Calculated properties

Within rVV10, In$_3$Ga$_5$Se$_5$S$_3$ [P3m1] (at 4 gigapascals) is found to have a cell volume per atom of 23.8 A^3/atom. Within r2SCAN, Al$_5$P$_4$As [I$\bar{4}$] (at 2 gigapascals) is found to have a cell volume per atom of 20.5 A^3/atom. Within r²SCAN-L, Ir6SiGe [I-42m] (+1.5% uniaxial strain along [001]) is found to have a cell volume per atom of 14.4 A^3/atom. Within HSE06, CdZnSeTe [P3m1] (-4.5% equibiaxial strain in (0001)) is found to have a cell volume per atom of 27.3 A^3/atom. ZrSn2S3Se3 [P3m1] was studied in optB88-vdW, where its cell volume per atom equals 25.1 A^3/atom. Within PBEsol, Ta$_2$SiGe [Cmmm] is found to have a cell volume per atom of 15.9 A^3/atom. HfWTi$_2$C$_4$ [R3m] was studied in HSE03, where its cell volume per atom equals 10.6 A^3/atom. rock-salt MgO (ε_[111] = +1%, uniaxial) was studied in r2SCAN, where its cell volume per atom equals 9.3 A^3/atom. Measurements on unstrained MgO (Fm-3m) find a volume of 9.34 Å³/atom (diffraction). Within r2SCAN, Sc$_3$Ir$_3$Co$_3$AlIn$_2$ [Imm2] is found to have a cell volume per atom of 15.2 A^3/atom. Within HSE06, WMoRu$_3$Rh$_3$ [Amm2] is found to have a cell volume per atom of 13.7 A^3/atom. Within r2SCAN, Fe$_3$Al [Fm$\bar{3}$m] (+1.2% equibiaxial strain in (111)) is found to have a cell volume per atom of 12.3 A^3/atom. Sn$_4$Se$_3$Te [Cmmm] was studied in PBEsol, where its cell volume per atom equals 27.4 A^3/atom. Within rev-vdW-DF2, TlIn$_3$Br$_4$ [Cmmm] is found to have a cell volume per atom of 36.6 A^3/atom. Within PBEsol, RbMg$_4$P$_2$As [P4/mmm] (ε_[100] = +2.4%, uniaxial) is found to have a cell volume per atom of 25.0 A^3/atom. Ga3PSb2 [Imm2] was studied in PET-OMat-S (machine-learned potential), where its cell volume per atom equals 26.6 A^3/atom. Within SCAN+rVV10, Ba$_3$Sr$_3$S$_2$Se$_4$ [C2] is found to have a cell volume per atom of 32.2 A^3/atom.